Computed values

| Compound | Space group | Case | Method | Remark | Result | measured |
|---|---|---|---|---|---|---|
| GeSi<sub>2</sub> | #119 | under biaxial strain of +1% in the (001) plane | DFT (PBEsol) | - | lowest optical phonon at the zone centre (negative if imaginary) 94.05 cm⁻¹ | - |
| TiO2 | Pca21 | on the lattice of HfO2 | DFT (PBEsol) | - | computed band gap 1.94 eV | unstrained TiO2 (phase not stated): band gap 3.2 eV |
| MoAg | P-6m2 | - | EAM (force field) | - | lowest optical phonon at the zone centre (negative if imaginary) 77.89 cm⁻¹ | - |
| HfZrSi2Se8 | I-4m2 | - | MACE-MPA-0 (machine-learned potential) | - | volume 26.0 Å³/atom | - |
| SbNbO<sub>4</sub> | #65 | - | DFT-LDA | - | lowest optical phonon at the zone centre (negative if imaginary) -210.9 cm⁻¹ | - |
| Ag<sub>2</sub>Li<sub>3</sub>F<sub>5</sub> | #71 | under biaxial strain of +1.6% in the (001) plane | DFT (PBEsol) | - | longest distance from Ag to its first shell of neighbours 2.579 Å; strain normal to the (001) plane -1.250 % | - |
| TaHfSi<sub>2</sub>O<sub>8</sub> | #12 | - | PBE+D3(BJ) | - | volume 12.4 Å³/atom | - |
| D022 vanadium trialuminide | - | - | r2SCAN meta-GGA | - | volume 14.4 Å³/atom | - |
| ordered Hf<sub>0.5</sub>Ti<sub>0.5</sub>SeTe | #156 | under biaxial strain of -1% in the (0001) plane | r2SCAN+D3(BJ) | - | computed band gap 0.00 eV | - |
| Ag<sub>3</sub>Zn | #65 | - | DFT (PBE) | - | lowest optical phonon at the zone centre (negative if imaginary) 37.67 cm⁻¹ | - |
| Bi2MgSnO6 | P4/mmm | - | HSE06@PBE | - | computed smallest direct gap 2.554 eV | - |
| PbGe<sub>4</sub>Se<sub>2</sub>Te<sub>3</sub> | #8 | - | DFT (PBEsol) | doubtful: the gap is so narrow that the bands may be inverted | mean electron mass 0.14 m_e | - |
| AlCuPtNi | #216 | - | EAM (force field) | - | bulk modulus 151 GPa | - |
| ZnIrNiSi | #216 | external pressure of 6 GPa | DFT (PBE) | without LO-TO splitting | top optical phonon 280 cm-1 | - |
| ordered Sn<sub>0.5</sub>Ge<sub>0.5</sub>O<sub>2</sub> | #14 | under biaxial strain of +1% in the (001) plane | DFT (PBE) | - | mean electron mass 0.17 m_e | - |
| TiV4Si3 | I4/mcm | +3% biaxial strain in the (001) plane | r2SCAN meta-GGA | - | energy relative to the unstrained cell 29.69 meV/atom; mean in-plane stress, positive in tension 11.66 GPa | - |
| ScGe<sub>2</sub>TaO<sub>6</sub> | #123 | - | SevenNet-l3i5 (machine-learned potential) | - | energy of formation -1.99 eV/atom | - |
| SnCdNa<sub>2</sub>Se<sub>4</sub> | #12 | under biaxial strain of -0.75% in the (010) plane | DFT (PBEsol) | - | lattice constant a 13.94 Å; lattice constant b 3.989 Å; lattice constant c 6.859 Å; density 5.241 g/cm³; mean distance to the nearest neighbour 2.769 Å; shortest distance from Se to its first shell of neighbours 2.662 Å | - |
| Li6S2HI | C2 | - | PBEsol+D3 | - | hole mass (harmonic mean over directions) 1.112 m_e | - |
| YNi6Sn4Ge2 | P6/mmm | - | DFT (PBE) | - | lattice constant a 5.312 Å; lattice constant c 8.471 Å | - |
| fcc gold | - | - | SevenNet-l3i5 (machine-learned potential) | - | volume 18.1 Å³/atom | volume 16.96 Å³/atom (diffraction) |
| MgCs<sub>3</sub>Br<sub>5</sub> | #140 | - | DFT-LDA | - | mean electron mass 0.32 m_e | - |
| Mo2S2SeTe | P3m1 | -1% uniaxial strain along [0001] | PBE+D3(BJ) | - | mean transverse strain 0.060 % | - |
| CrWTaC | #164 | -1.2% [0001] uniaxial strain | DFT-LDA | - | mean transverse strain 0.305 % | - |
| Rh<sub>5</sub>B<sub>4</sub> | #194 | - | DFT (PBE) | doubtful | density of states within about 0.4 eV of the Fermi level 0.332 states/eV per atom | - |
| indium oxide | #60 | under biaxial strain of -1.5% in the (100) plane | PET-MAD-S 1.6 (machine-learned potential) | - | volume 12.2 Å³/atom | unstrained In2O3 (R-3c): volume 12.61 Å³/atom (diffraction) |
| AuCu3-type Sn<sub>3</sub>Y | #221 | - | DFT (PBEsol) | - | volume 24.9 Å³/atom | - |
| SnTiCa<sub>2</sub>O<sub>6</sub> | #38 | - | HSEsol | - | computed smallest direct gap 5.246 eV | - |
| RbO<sub>3</sub>Cl | #160 | +0.8% [1-100] uniaxial strain | DFT (PBE) | - | computed band gap 5.34 eV | - |
| Zr<sub>2</sub>LaNaO<sub>6</sub> | #44 | - | DFT (PBEsol) | - | volume 13.3 Å³/atom | - |
| hexagonal lanthanum bromide | - | - | HSE06@PBE | - | computed smallest direct gap 5.393 eV | band gap 5.9 eV |
| Ga<sub>3</sub>In<sub>2</sub>Ti<sub>3</sub> | #187 | - | PET-OMat-S (machine-learned potential) | - | shear modulus (Hill average) 27.66 GPa; Young's modulus (Hill average) 74.26 GPa; elastic constant C11 98.22 GPa; elastic constant C12 67.58 GPa; elastic constant C13 58.75 GPa; elastic constant C33 146.2 GPa | - |